Within TASK, the point defect Hf_La in double perovskite MgLa₂GeO₆ (sublattice concentration 1/8) is found to have a theoretical largest energy gap near the Fermi level of 5.719 eV and a theoretical E_gap (HOMO-LUMO) of 0.000 eV.

Vanadium at the niobium position in NbW₂S₃Se₃ (P3m1) (sublattice concentration 1/4) was studied in rVV10, where its energy of substitution equals 0.40 eV.

Within HSE06, the point defect In_Si⁰ in Ca₅InSi₂ (Fmmm) (32-site supercell, all Δμ = 0 relative to the elemental phases) (remark: doubtful: it includes the strain energy of another functional's geometry) is found to have an E_f of 0.60 eV.

Within rev-vdW-DF2, a neutral Ga-on-La antisite in La2Ni4InGa3 (P-4m2) (30-atom cell, from the pure elements) (remark: doubtful: it includes the strain energy of another functional's geometry) is found to have an E_f of 2.91 eV.

Within HSE12s+SOC, the (010) surface of La3ScO6 (Amm2) (14.0 Å film) (remark: doubtful: the cell's symmetry or starting geometry may have kept it from a lower structure) is found to have a theoretical band gap of 3.89 eV.

Ba₂Mg₂P₂O (I4/mmm) was studied in r2SCAN, where its volume equals 22.4 A^3/atom.

Fe2Co (P-3m1) was studied in PBEsol, where its volume equals 11.0 A^3/atom.

Mo substituting for V (next to 4 Al and 8 V) in V5Al3 (C2/m) (1 in 20) was studied in r2SCAN, where its electronic density of states near the Fermi level (within about 0.4 eV) equals 0.777 states/eV per atom.

The (10-10) surface of Hf6GeAs2 (P-62m) (12.4 Å film) was studied in r2SCAN, where its vacuum work function equals 3.87 eV.

A (110)-oriented film of In₂Te (roughly 12 Å in thickness, outermost In sites occupied by Ag) was studied in LDA, where its electronic density of states near the Fermi level (within about 0.2 eV) equals 0.188 states/eV per atom.

Within PBEsol, the point defect Cuᵢ⁰ in LaCrF₆ (Fm3̄m) (periodic cell with 32 atoms) (remark: doubtful: two programs disagree under PBEsol) is found to have a net spin magnetisation per cell of 11 Bohr magnetons.

The (010) surface plane of In₂Au₂Sn (P2₁/m) (slab thickness = 4.7 Å) was studied in LDA, where its electronic density of states near the Fermi level (within about 0.2 eV) equals 0.672 states/eV per atom.

Within HSE06, the (001) surface plane of Na₂HgF₄ (C2/m) (slab thickness = 5.1 Å) is found to have an ionization energy of 7.78 eV.

Within r2SCAN, the point defect Vac_Zr⁰ in Zr₄Ru₇Ge₆ (Im3̄m) (periodic cell with 34 atoms) is found to have an electronic density of states near the Fermi level (within about 0.4 eV) of 0.627 states/eV per atom.

The point defect Gd_Ta in TaPd (P4/nmm) (sublattice concentration 1/16) was studied in PBEsol, where its electronic density of states near the Fermi level (within about 0.4 eV) equals 0.534 states/eV per atom, its near-EF spin polarization equals -0.11 %, its net spin magnetisation per cell equals 6.998 Bohr magnetons and its maximum local spin moment equals 6.905 Bohr magnetons.

The (112̄0) surface plane of ZnBi₂O₆ (P3̄1m) (slab thickness = 8.2 Å) was studied in LDA, where its E_vac − E_CBM equals 7.30 eV.

Within SCAN, the point defect Ag_Cu in LuCu₆O₈ (Fm3̄m) (with 16.7% silver) is found to have an electronic density of states near the Fermi level (within about 0.4 eV) of 0.433 states/eV per atom.

Cs₂AgCoI₅Cl (Cm) was studied in HSE06, where its formation energy referenced to the P3̄m1 phases of Cs₂AgCoCl₆ and Cs₂AgCoI₆ equals 5.117 meV/atom.

Ru₂Pd₂SbAs (P4̄m2) was studied in PET-OMAD-S (machine-learned potential), where its Voigt–Reuss–Hill shear modulus equals 56.77 GPa, its E_Hill equals 153.7 GPa, its formation energy referenced to the F4̄3m phases of RuPdSb and RuPdAs equals 6.200 meV/atom, its Hill-averaged Poisson ratio equals 0.354, its polycrystalline longitudinal elastic wave velocity vl equals 5.001 km/s and its polycrystalline shear wave velocity equals 2.380 km/s.

Within MACE-MPA-0 (machine-learned potential), GdZnPO (R3̄m) is found to have a volume of 17.1 A^3/atom.

The point defect W_Ti in Zr₃Ti₃Ge₂P (P6̄2m) (sublattice concentration 1/9) was studied in HSE06 (remark: doubtful: it includes the strain energy of another functional's geometry), where its energy of substitution equals 1.41 eV.

caesium tetraiodoferrate(III) (CsFeI₄) (P1) was studied in TASK, where its net spin magnetisation per cell equals 20 Bohr magnetons and its maximum local spin moment equals 3.853 Bohr magnetons.

Within WC, the (110) surface plane of γ-iron disilicide (slab thickness = 3.8 Å) is found to have a theoretical band gap of 0.00 eV. Experimentally, bulk FeSi2 (beta (orthorhombic), Cmce) has a band gap of 0.81 eV (single crystal, 4 K, optical transmission).

Within LDA, Nb₂MoCo (Fm3̄m) is found to have an electronic density of states near the Fermi level (within about 0.2 eV) of 0.989 states/eV per atom, an average electron speed at the Fermi level of 2.973 10⁵ m/s, a near-EF spin polarization of 17.39 % and a maximum local spin moment of 0.738 Bohr magnetons.

Within TM, Zr6Cu2PN (C2/m) is found to have an electronic density of states near the Fermi level (within about 0.4 eV) of 0.719 states/eV per atom.

Within PBEsol, CrCoPt2 (P4/mmm) (remark: doubtful) is found to have a bulk modulus B0 of 241 GPa.

The point defect Ag_Cu (site 1 of 4) in Mg₃YCu₈ (Cm) (sublattice concentration 1/24) was studied in r2SCAN, where its electronic density of states near the Fermi level (within about 0.4 eV) equals 0.442 states/eV per atom.

Within TASK, the point defect Cd_Li (site 3 of 3) in Li₂NbO₃ (C2/m) (sublattice concentration 1/12) is found to have a net spin magnetisation per cell of 1.001 Bohr magnetons and a maximum local spin moment of 0.195 Bohr magnetons.

Within MS-B86bl, the (010) surface plane of Pd₂PtGe₂ (Cmc2₁) (slab thickness = 20.4 Å) is found to have a vacuum work function of 4.44 eV.

Within rVV10, the point defect Mn_Ru in ruthenium triiodide (RuI₃) (P6₃/mcm) (sublattice concentration 1/6) is found to have an energy of substitution of -0.98 eV.

Within PBEsol+DMFT, the point defect In_Sn in Fe₃SnC (Pm3̄m) (sublattice concentration 1/8) is found to have a max. long-lived d moment (PM state) of 0.680 Bohr magnetons and a largest instantaneous d-electron local moment of 1.838 Bohr magnetons.

Within PBEsol, the point defect Vac_Zn⁰ in MgCd₂ZnO₄ (P2/m) (32-site supercell, all Δμ = 0 relative to the elemental phases) is found to have an E_f of 4.35 eV.